Simulation summary

When W₂MoSi₂C₅ (P3m1) is calculated with HSE12, the calculated band gap is 0.00 eV.
When barium magnesium nitride (Ba₃MgN) (Pm-3m) is calculated with PBEsol, the ħω_p (directional average) is 3.164 eV, the product of resistivity and electron mean free path, averaged over directions is 19.34 10⁻¹⁶ Ω m², the Poisson's ratio (Voigt–Reuss–Hill average) is 0.256, the polycrystalline longitudinal elastic wave velocity vl is 3.421 km/s, the vt (polycrystal) is 1.959 km/s and the elastic Debye temperature θD is 198.8 K.
We ran HSE06 on Ti₂SbP (P6₃/mmc) and found that its volume per atom is 17.6 Å^3/atom.
When lead copper oxide (Pb₂CuO₄) (I4/mmm) is calculated with PBEsol+DMFT, the largest screened d-shell local moment in the paramagnetic phase is 0.037 μB, the instantaneous d-shell moment (maximum over sites) is 0.834 μB and the quasiparticle mass enhancement 1/Z is 1.044.
When h-BN (P63/mmc) (+3.6% uniaxial strain along [1-100], other dimensions held) is calculated with GW (G0W0@HSE06), the calculated lowest direct band-gap energy E_dir is 6.659 eV. In experiments on BN (hexagonal (layered), P63/mmc), the smallest direct gap is 6.42 eV (film, 300 K, photocurrent excitation spectroscopy).
We ran PBEsol on CdSn₄S₂Se₃ (R3m) (remark: without LO-TO splitting) and found that its top zone-centre optical mode is 299 1/cm.
We ran PET-OMat-S (machine-learned potential) on HfTa₃Nb₂Au₂ intermetallic (I4mm) and found that its bulk modulus is 162 GPa.
When radium strontium calcium bromide (Ra₂SrCaBr₈) (C2/m) ([010] axis strained by +3%, remaining dimensions unchanged) is calculated with PBEsol, the calculated lowest direct band-gap energy E_dir is 4.081 eV.
We ran vdW-DF-cx+SOC on MnFe₇ intermetallic (Fm-3m) and found that its N(E) within ~0.2 eV of EF is 1.353 states/eV per atom, its largest on-site spin moment is 2.999 μB and its max. abs. orbital moment on a single atom is 0.068 μB.
When scandium indium sulfide (ScInS₂) (R3m) is calculated with r2SCAN, the electron band mass is 0.37 m_e.
We ran PBEsol on Li₂PbSSe₂ (Cmc2₁) and found that its min. optical phonon freq. at Γ (imag. as negative) is 33.68 1/cm.
When Cd4ZnSeTe4 (R3m) is calculated with r²SCANh, the volume per atom is 32.4 Å^3/atom.